{"compound": "CsSbS2", "space_group": "R-3m", "method": "DFT-PBEsol", "lowest q = 0 optical phonon frequency ν_opt (minus sign if imaginary) [cm-1]": 37.10}
{"compound": "MgZn3Se4", "space_group": "Pm", "method": "PBEsol+U", "hole effective mass mh* harmonically averaged over directions [m0]": 0.364}
{"compound": "Ga4PAs3", "space_group": "I-42m", "system": "on the lattice of Al4PAs3", "method": "WC", "computed min. direct gap [eV]": 0.666, "observed": "Ga4PAs3 (alloy, F-43m): band gap 1.72 eV (film, photoluminescence)"}
{"compound": "SiSbTe3", "space_group": "P21/m", "method": "hybrid DFT (HSE06)", "remark": "doubtful: it includes the strain energy of another functional's geometry", "enthalpy of formation [eV per atom]": 0.02}
{"compound": "ZnTe (zinc telluride)", "space_group": "R3m", "method": "DFT-PBEsol", "remark": "doubtful", "average electronic part of the relative permittivity": 8.966, "isotropically averaged refractive index n(λ → ∞)": 2.994, "observed": "ZnTe (F-43m): electronic permittivity 7.28; ZnTe (zincblende, F-43m): refractive index 2.72 (at 2870 nm)"}
{"compound": "FeCo2Ga", "space_group": "Fm-3m", "method": "PBEsol+DMFT", "largest lasting magnetic moment of any d shell in the paramagnetic regime [μ_B]": 2.601, "max. instantaneous d moment [μ_B]": 2.802}
{"compound": "Cd2PCl2", "space_group": "C2/m", "method": "r2SCAN+rVV10", "remark": "doubtful: it includes the strain energy of another functional's geometry", "enthalpy of formation [eV per atom]": -0.87}
{"compound": "Au5SiP", "space_group": "P4/mmm", "method": "DFT-PBEsol", "bulk modulus B [GPa]": 138}
{"compound": "Y2Se3 (yttrium(III) selenide)", "space_group": "C2/m", "system": "+3% (001) biaxial strain, out-of-plane dimension fixed", "method": "DFT-PBEsol", "remark": "without LO-TO splitting", "top zone-centre optical mode [cm-1]": 211}
{"compound": "Sr2CaO3", "space_group": "P-3m1", "method": "QSGW", "computed min. direct gap [eV]": 6.927}
{"compound": "BeHgZnS3", "space_group": "Imm2", "system": "+1.5% biaxial strain in the (100) plane, other dimensions held", "method": "hybrid DFT (HSE06)", "computed band gap Eg [eV]": 2.22}
{"compound": "ceria (CeO2)", "system": "-0.8% isotropic strain within the (001) plane", "method": "PET-OMat-S (machine-learned potential)", "average volume per atom [Å³ per atom]": 13.4, "observed": "unstrained CeO2 (Fm-3m): volume 13.19 Å³/atom (295 K, diffraction)"}
{"compound": "LuSi2 (lutetium disilicide)", "space_group": "I41/amd", "method": "DFT-PBEsol", "DOS within ~0.2 eV of EF [states/eV per atom]": 0.350, "Drude plasma energy ħω_p averaged over directions [eV]": 5.189, "free-carrier plasma energy in the ab plane [eV]": 4.290, "Drude ħω_p (c-axis component) [eV]": 6.631, "ρ0λ averaged over transport directions [10⁻¹⁶ Ω m²]": 14.10, "basal-plane ρλ [10⁻¹⁶ Ω m²]": 19.11}
{"compound": "AlGa2P2Sb", "space_group": "Cm", "system": "+2% biaxial strain in the (100) plane", "method": "DFT-PBEsol", "computed band gap Eg [eV]": 0.71}
{"compound": "Zr4Te3Se", "space_group": "C2", "method": "DFT (r2SCAN)", "enthalpy of formation [eV per atom]": -1.13}
{"compound": "Pd2CuAu", "space_group": "P4/mmm", "method": "DFT-PBEsol", "lowest q = 0 optical phonon frequency ν_opt (minus sign if imaginary) [cm-1]": 92.36}